First-principles data

compound & symmetry & system & experimental value & theory & remark & result \\
\hline
Pt$_7$Mn$_3$ & #12 & -3% uniaxial strain along [010] & - & N12 & - & density of electronic states g(E) within roughly 0.2 eV on either side of the Fermi level 0.857 states/eV per atom; spin polarization near E$_F$ 23.84 %; largest local magnetic moment (spin contribution) 3.693 Bohr magnetons \\
InPt$_6$Ge & #69 & - & - & GGA-PBEsol & - & density of electronic states g(E) within roughly 0.2 eV on either side of the Fermi level 0.618 states/eV per atom \\
Ti3Co2Cu & P-3m1 & - & - & r²SCAN & - & density of electronic states g(E) within roughly 0.2 eV on either side of the Fermi level 0.594 states/eV per atom; spin polarization near E$_F$ 33.10 %; largest local magnetic moment (spin contribution) 1.475 Bohr magnetons \\
InNi$_2$Ti$_2$ & #127 & - & - & vdW-DF-cx & - & density of electronic states g(E) within roughly 0.2 eV on either side of the Fermi level 0.629 states/eV per atom \\
GeSbTe3 & R3m & +1.5% biaxial strain in the (0001) plane & - & rev-vdW-DF2 & - & density of electronic states g(E) within roughly 0.2 eV on either side of the Fermi level 0.656 states/eV per atom; ⟨σ$_∥$⟩ (tension positive) 0.764 GPa \\
Al$_5$Cu$_3$Pt$_2$ & #123 & +2.4% uniaxial strain along [110] & - & r²SCAN & - & density of electronic states g(E) within roughly 0.2 eV on either side of the Fermi level 0.260 states/eV per atom; strain-induced change in total energy 2.408 meV/atom; longitudinal stress in uniaxial tension (+) or compression (−) 2.829 GPa \\
Ti$_2$Si$_2$MoC$_5$ & #156 & - & - & LDA & - & density of electronic states g(E) within roughly 0.2 eV on either side of the Fermi level 0.386 states/eV per atom \\
FeCo4AgGa2 & P4/mmm & - & - & GGA-PBEsol & - & density of electronic states g(E) within roughly 0.2 eV on either side of the Fermi level 0.853 states/eV per atom; spin polarization near E$_F$ -42.79 %; largest local magnetic moment (spin contribution) 2.648 Bohr magnetons; magnetocrystalline anisotropy energy (positive for an easy axis) -0.030 meV/atom; uniaxial magnetocrystalline anisotropy constant K$_u$ (positive for easy axis) -0.405 MJ/m³; orbital magnetic moment of the most magnetic element 0.052 Bohr magnetons \\
Mo$_3$W$_4$ & #139 & -1% uniaxial strain along [110] & - & r²SCAN & doubtful & density of electronic states g(E) within roughly 0.2 eV on either side of the Fermi level 0.443 states/eV per atom \\
δ-SnAu & #194 & -1.5% uniaxial strain along [0001] & - & GGA-PBEsol & - & density of electronic states g(E) within roughly 0.2 eV on either side of the Fermi level 0.326 states/eV per atom; Fermi velocity averaged over the Fermi surface 11.55 10⁵ m/s; longitudinal stress in uniaxial tension (+) or compression (−) -2.330 GPa \\
Ag2CuTiSe4 & I-4 & - & - & GAM & - & density of electronic states g(E) within roughly 0.2 eV on either side of the Fermi level 0.784 states/eV per atom \\
L12-ordered PtFe$_3$ & - & - & ordered moment 2.7 μB (for Fe) & LDA & - & density of electronic states g(E) within roughly 0.2 eV on either side of the Fermi level 1.306 states/eV per atom; Fermi velocity averaged over the Fermi surface 2.890 10⁵ m/s; spin polarization near E$_F$ -35.38 %; largest local magnetic moment (spin contribution) 2.604 Bohr magnetons \\
SrLi2Ag & Cmcm & - & - & HSE06 & doubtful & density of electronic states g(E) within roughly 0.2 eV on either side of the Fermi level 0.448 states/eV per atom \\
In$_4$Cu$_2$Ag & #166 & - & - & HSE06 & - & density of electronic states g(E) within roughly 0.2 eV on either side of the Fermi level 0.328 states/eV per atom \\
Cu$_3$IrY$_2$ & #166 & on the lattice of Y2IrNi3 & - & r2SCAN+rVV10 & - & density of electronic states g(E) within roughly 0.2 eV on either side of the Fermi level 0.574 states/eV per atom \\
TiBi & Pm-3m & - & - & r²SCAN & - & density of electronic states g(E) within roughly 0.2 eV on either side of the Fermi level 1.323 states/eV per atom; Fermi velocity averaged over the Fermi surface 3.520 10⁵ m/s \\